Simulation summary

Ge1 Si3 Ti1 Zr1 (space group #5), (001) in-plane biaxial strain of +2%, no out-of-plane cell relaxation by LDA -> mean distance to the nearest neighbour 2.606 Å, shortest distance from Si to its first shell of neighbours 2.587 Å, longest distance from Si to its first shell of neighbours 3.350 Å
S1 Se3 Zr2, two-dimensional structure by PET-OMat-S (machine-learned potential) -> formation energy -1.41 eV/atom
Ge2 Ta1 Ti1 (space group #25) by MACE-MPA-0 (machine-learned potential) -> volume 16.4 Å³/atom
As8 Te9 (space group #166) by MACE-MPA-0 (machine-learned potential) (remark: doubtful: it includes the strain energy of another functional's geometry) -> formation energy 0.00 eV/atom
olivine lithium ferrophosphate, uniaxially strained by +0.5% along [100] by PBEsol (remark: not the ground state) -> longest distance from P to its first shell of neighbours 1.569 Å, mean transverse strain -0.116 %
I6 Li2 Pd1 (space group #139) by r2SCAN -> density 4.467 g/cm³, mean distance to the nearest neighbour 2.957 Å, lattice constant a 8.654 Å, lattice constant c 8.754 Å, mean distance from the Li site to its 8 nearest neighbours 3.784 Å
Heusler TiCo2Sn by PBE -> magnetic moment 0.50 μB/atom [experimental value: saturation moment per atom = 0.5 μB (L2_1 Heusler)]
L10 PdPt by PET-OMat-S (machine-learned potential) -> volume 15.4 Å³/atom
BaTiO2S (space group P4/mmm), at 10 GPa by HSE03 -> calculated band gap 1.26 eV
MnNi3B2C2 (space group P-6m2) by LDA (remark: doubtful) -> largest spin moment on one atom 0.288 μB
molybdenum(IV) selenide, two-dimensional structure by PBEsol -> ionization potential 5.35 eV
demicheleite-(Cl) (BiSCl) (space group Pnma) by PBE+D3(BJ) -> volume 25.3 Å³/atom [experimental value: volume = 25.33 Å³/atom (diffraction)]
N1 Zr2 (space group #136) by r2SCAN -> density of states within about 0.2 eV of the Fermi level 0.446 states/eV per atom
Sn5 Te4 (space group #139) by MACE-MPA-0 (machine-learned potential) -> formation energy -0.09 eV/atom
ZnSiO3 (space group R32) by PBEsol -> bulk modulus 231 GPa [experimental value: ZnSiO3 (clinopyroxene P21/c): bulk modulus = 68 GPa (high-pressure phase)]
Cd2 Mg1 S4 Zn1 (space group #47), 3 GPa by PBE -> longest distance from S to its first shell of neighbours 2.680 Å, change in volume -3.594 %
Ce1 Mg1 (space group #221), uniaxially strained by +1.6% along [001] by PBE -> volume 29.7 Å³/atom [experimental value: unstrained Ce1 Mg1 (Pm-3m): volume = 29.61 Å³/atom (diffraction)]
TiVO4 (space group P-421m), +1% biaxial strain in the (001) plane by PBE -> density of states within about 0.4 eV of the Fermi level 0.390 states/eV per atom, spin polarisation near the Fermi level 93.07 %, largest spin moment on one atom 0.938 μB, energy relative to the unstrained cell 2.308 meV/atom, mean in-plane stress, positive in tension 3.478 GPa
zinc-blende gallium monophosphide by PBE -> Vickers hardness (empirical estimate) 7.411 GPa, longitudinal speed of sound in a polycrystal 6.066 km/s, transverse speed of sound in a polycrystal 3.536 km/s, elastic Debye temperature 421.3 K [experimental value: Knoop hardness = 8.24 GPa, longitudinal speed of sound = 6.3 km/s, transverse speed of sound = 3.75 km/s, Debye temperature = 460 K (zincblende, 0 K)]
bismuth indate (space group #62) by PBE -> lattice constant a 6.095 Å, lattice constant b 8.219 Å, lattice constant c 5.679 Å, density 8.681 g/cm³, mean distance to the nearest neighbour 2.213 Å, shortest distance from Bi to its first shell of neighbours 2.222 Å [experimental value: a = 5.955, b = 8.386, c = 5.602 Å (diffraction, on the paper's own axes)]
C1 Hf1 N4 Ti4 (space group #160), (0001) in-plane biaxial strain of -2.25%, no out-of-plane cell relaxation by PBEsol -> density of states within about 0.2 eV of the Fermi level 0.336 states/eV per atom, energy relative to the unstrained cell 22.02 meV/atom, mean in-plane stress, positive in tension -16.51 GPa
Al2 Co1 Ni1 (space group #123) by AM05 -> formation energy -0.64 eV/atom
NbTiS4 (space group P-3m1) by r2SCAN+D3(BJ) -> volume 19.1 Å³/atom
Ge1 Ni4 Si3 (space group #146), (0001) in-plane biaxial strain of -3.6%, no out-of-plane cell relaxation by r2SCAN -> calculated band gap 0.00 eV